- C2F6S in No. 11, under an applied pressure of 2 GPa: HSE06+D3(BJ) theoretical energy band gap 6.8 eV
- AgCu2SbTe4 in I-42m, at 6 GPa: TASK theoretical energy band gap 0.0 eV
- Hg3Zn5S5Se3 in No. 156: HSE06 theoretical energy band gap 0.8 eV
- Ti2TaMoSi4 in No. 25: HSE06 theoretical energy band gap 0.0 eV
- FrBr2 in No. 12: LAK theoretical energy band gap 2.3 eV
- KLiCdTe2 in No. 119, fixed KLiMgTe2 cell: WC theoretical energy band gap 1.3 eV
- calcium wolframate in No. 88, +1.12% [110]/[001] shear strain: mTASK theoretical energy band gap 5.5 eV
- Sc4CS2 in No. 65, fixed Y4CS2 cell: PBEsol theoretical energy band gap 0.0 eV
- Y2PtN2 in No. 139: HSE06 (remark: doubtful) theoretical energy band gap 0.3 eV
- NiAuSn in No. 139, +1.5% [100] uniaxial strain: r2SCAN+rVV10 theoretical energy band gap 0.0 eV
- CaInAlGe2 in P3m1: r²SCAN theoretical energy band gap 0.0 eV
- dilithium oxide in No. 136, (110) biaxial strain, ε∥ = -3.6%, ε⊥ = 0: PBE0 theoretical energy band gap 5.8 eV [measured: unstrained Li2O (Fm-3m): band gap = 8.0 eV]
- sodium hexafluoroarsenate(V) in No. 148: PBE0@PBE theoretical energy band gap 8.9 eV
- Sc2YAl2N5 in No. 160, (0001) plane strained biaxially by -1.5%: HISS theoretical energy band gap 1.7 eV
- Hg3STe2 in No. 156: HSE06 theoretical energy band gap 0.0 eV
- Pt2Rh3Au4 in No. 42: HSE06 theoretical energy band gap 0.0 eV